Simulation summary

We ran r²SCAN on Na2O (space group Fm-3m) and found that its volume is 13.8 Å³ per atom. As measured, it has a volume of 14.25 Å³/atom (diffraction).

When c-Hf3N4 is calculated with revPBE+D3, the volume is 10.6 Å³ per atom. When it is measured, the volume is 10.75 Å³/atom (diffraction).

When Si-wadeite (K2Si4O9) is calculated with r²SCAN+D3, the volume is 11.9 Å³ per atom. In experiments on K2Si4O9 (P63/m), the volume is 12.00 Å³/atom (diffraction).

When hcp Tc is calculated with HSEsol, the volume is 13.7 Å³ per atom. Experimentally, it has a volume of 14.30 Å³/atom (diffraction).